Calculated properties

Formula; Symmetry; Case; Theory; ΔE_f [eV/atom]; lab value
elpasolite Rb2NaInF6; -; -; PBE0; -2.87; -
SiHS; P64; no spin; r2SCAN; -0.35; -
FeOsO4; No. 13; -; r2SCAN+U; -1.34; -
MgCuP; No. 216; -; r2SCAN; -0.45; -
YTh2H6; No. 139; -; r2SCAN+rVV10; -0.67; -
MgV2O2(PO4)2; No. 12; -; r2SCAN+U; -2.61; -
Na3AlP2; No. 72; -; r2SCAN; -0.66; -
TiNiAl2; Cmcm; -; r2SCAN; -0.55; -
Hg3Te2I2; No. 199; -; r2SCAN+rVV10; -0.29; -
BaNiSb2; No. 51; -; r2SCAN; -0.57; -
Ra2BaTeO6; No. 225; -; r2SCAN; -2.42; -
IOCl5; Cm; -; r2SCAN+D4; -0.14; -
ZrTi2Be2B2; No. 65; -; r2SCAN; -0.59; -
Ba2PdTe; No. 166; -; r2SCAN+rVV10; -1.21; -
fluorite HfO2; -; -; PBE; -3.37; HfO2 (P21/c): formation enthalpy = -1145 kJ/mol (298 K, Barin thermochemical tables)
Nb3P; No. 82; -; r2SCAN; -0.70; -